Calculated properties

Experimentally, CaZnSi2O6 (C2/c) has a volume of 11.18 Å³/atom (diffraction).
Task: estimate the SevenNet-0 (machine-learned potential) result for petedunnite (CaZnSi<sub>2</sub>O<sub>6</sub>).
Answer: atomic volume 11.6 A^3/atom

Task: estimate the WC result for orthorhombic KNaGeAs<sub>2</sub> (Ima2, #46) (-1% (001) biaxial strain).
Answer: atomic volume 27.9 A^3/atom

In experiments on unstrained ZrSiO4 (I41/amd), the volume is 10.94 Å³/atom (diffraction).
Task: estimate the DFT (r2SCAN) result for cubic zirconium(IV) silicate (F-43m, #216) (-0.5% (110) biaxial strain).
Answer: atomic volume 23.2 A^3/atom

Task: estimate the SevenNet-0 (machine-learned potential) result for tetragonal ZrW<sub>2</sub>N<sub>3</sub> (I4/mmm, #139).
Answer: atomic volume 10.9 A^3/atom

Experiment gives unstrained NbAs (I41md) a volume of 17.39 Å³/atom (diffraction).
Q: What does PET-OMat-S (machine-learned potential) give for tetragonal niobium monoarsenide (I4<sub>1</sub>md, #109) (+1.5% (100) biaxial strain)?
A: The atomic volume is 18.1 A^3/atom.

Task: estimate the SevenNet-l3i5 (machine-learned potential) result for trigonal Cu<sub>4</sub>InGa<sub>3</sub>O<sub>8</sub> (P-3m1, #164).
Answer: atomic volume 12.1 A^3/atom

Experiment gives Sc2PbS4 (Pnma) a volume of 21.40 Å³/atom (diffraction).
Task: estimate the DFT (PBEsol) result for orthorhombic Sc<sub>2</sub>PbS<sub>4</sub> (Pnma, #62).
Answer: atomic volume 21.0 A^3/atom

When unstrained Sn (I41/amd) is measured, the volume is 27.05 Å³/atom (diffraction).
Q: What does PET-MAD-S 1.6 (machine-learned potential) give for Sn (Fm-3m) (+1.2% uniaxial strain along [111])?
A: The atomic volume is 27.3 A^3/atom.